formula; space group; system; method; remark; average volume per atom [Å3/atom]; lab value
Mg4VPAs6; Cm; -; HSE; -; 24.6; -
C11b Zr2Pd; -; -; GGA-PBEsol; -; 19.4; volume 19.87 Å³/atom (diffraction)
NbIrCo intermetallic; P63/mmc; -; MS-PBEl; -; 13.7; -
barium metatantalate (BaTa2O6); P4/mmm; -; MACE-MPA-0 (machine-learned potential); -; 14.6; -
PbZn4Se3Te2; R3m; -; r²SCAN; -; 27.5; -
scrutinyite-type tin dioxide; -; -; LDA; -; 11.7; SnO2 (P42/mnm): volume 11.91 Å³/atom (diffraction)
AlNi2Cu3; P6/mmm; -; r2SCAN+rVV10; -; 12.4; -
aluminum monotelluride (AlTe); Fm-3m; -; r2SCAN+SOC; -; 25.0; -
potassium lithium aluminum silicide (KLiAl2Si2); P4mm; -; SevenNet-0 (machine-learned potential); -; 23.5; -
hafnium vanadium oxide (Hf3VO8); Immm; -; r²SCAN; -; 11.9; -
ordered Ti0.5Hf0.5Ga3; P4/mmm; -; LDA; -; 15.4; -
ScPdIn2; P4/mmm; -; r2SCAN+SOC; -; 19.9; -
zirconium molybdenum nitride (ZrMoN2); Pmmn; -; r²SCAN; -; 11.0; -
In3AlSbAs3; R3m; -; HSE; -; 28.7; -
alpha-zirconium; -; -; r²SCAN; -; 23.5; volume 23.28 Å³/atom (diffraction)
Zr2WTa3; R-3m; -; vdW-DF2; -; 21.1; -
krypton (Kr); Pm-3n; at a pressure of 1.5 GPa; optPBE-vdW; -; 39.8; -
magnesium mercury zinc selenide (MgHg2ZnSe4); R3m; +0.8% axial strain in the [0001] direction; SevenNet-0 (machine-learned potential); -; 28.1; -
MgZn4SSe4; R3m; at a pressure of 1.5 GPa; PET-OMat-S (machine-learned potential); -; 23.0; -
PdSn intermetallic; Pnma; -; HSE; -; 19.3; volume 18.74 Å³/atom (diffraction)
HfTi2SnC4; P3m1; -; r²SCAN; -; 14.4; -
copper silver vanadium oxide (CuAgV2O6); R3; -; GGA-PBEsol; -; 10.6; -
Ti2NbSn intermetallic; Ama2; -; MACE-MPA-0 (machine-learned potential); -; 18.2; -
LaScNi2Sn2 intermetallic; P-3m1; at a pressure of 2 GPa; GGA-PBEsol; -; 19.9; -
lanthanum oxytelluride (La2O2Te); I4/mmm; +1.5% axial strain in the [110] direction; PET-OMat-S (machine-learned potential); -; 22.8; unstrained La2O2Te (I4/mmm): volume 22.26 Å³/atom (diffraction)
As4S3O; P1; -; r2SCAN+D3(BJ); -; 22.3; -
Ba2NiTeO6; Fm-3m; -; SevenNet-l3i5 (machine-learned potential); not the ground state; 14.0; Ba2NiTeO6 (R-3m): volume 13.87 Å³/atom (diffraction)
vanadium molybdenum ruthenium nitride (V2MoRuN2); C2; -; r²SCAN; -; 11.0; -
Ir5Rh; P4/mmm; -; SevenNet-l3i5 (machine-learned potential); -; 14.5; -
Ta3Ru intermetallic; P4/mmm; -; r²SCAN; -; 16.8; -
barium aluminum carbide (BaAl2C2); P-3m1; -; LDA; -; 14.8; -
SnSSe; I41md; +0.5% axial strain in the [110] direction; r²SCAN; -; 25.5; -